DFT results

At the DFT (r2SCAN) level, the lithium cobalt germanide LiCoGe (P-3m1) shows an E_f of -0.13 eV per atom.

At the DFT (r2SCAN) level, Mn2CuBe6 intermetallic (P-3m1) (non-spin-polarized) shows a mass per unit volume of 4.91 g/cm^3, a cohesive energy of the solid of 3.72 eV per atom and a D(EF) of 0.552 per eV per atom.

In the lab, NiCl2 (R-3m) shows an ordered moment of 2.11 μB (for Ni). According to r2SCAN+U, the nickel chloride NiCl2 (Pnnm) has a maximum atomic magnetic moment μ_max of 1.67 Bohr magnetons, a saturation magnetic polarisation Js of 0.00 T and an energy advantage of parallel spin alignment over the best alternative arrangement of -40 meV per magnetic atom.

According to r2SCAN+rVV10, the lithium europium indium sulfide LiEuInS3 (Cmcm) has a calculated Eg of 0.00 eV.

At the DFT (r2SCAN) level, the strontium iridium tin silicide SrIr2SnSi (P4/nmm) shows an E_f of -0.73 eV per atom.

At the DFT (PBE) level, pyrite-type CdS2 (Pa-3) shows a volume of 21.9 Å³ per atom.

Experimentally, RbCdBr3 (Pnma) has a formation enthalpy of -727 kJ/mol (by solution calorimetry). At the r2SCAN+rVV10 level, RbCdBr3 (P63/mmc) shows an E_f of -1.43 eV per atom.

At the DFT (r2SCAN) level, Lu2Os3Al intermetallic (P63/mmc) (non-spin-polarized) shows a volume of 17.3 Å³ per atom.

As measured, B2O3 (P3121) has a volume of 9.05 Å³/atom (diffraction). At the DFT (r2SCAN) level, B2O3 (C2) shows a volume of 68.4 Å³ per atom.

According to DFT (r2SCAN), the scandium nickel boride ScNi4B (P6/mmm) has a mass per unit volume of 7.03 g/cm^3, a signed distance to the hull of all other phases (positive above) of 12 meV/atom, a cohesive energy of the solid of 5.25 eV per atom and a D(EF) of 0.42 per eV per atom.

According to HSEsol, Ba2TaIrSe6 (P-3m1) has a net magnetization of 0.00 μB per atom.

According to DFT (r2SCAN), the calcium aluminum thorium oxide CaAl2ThO6 (R32) has an E_f of -3.56 eV per atom.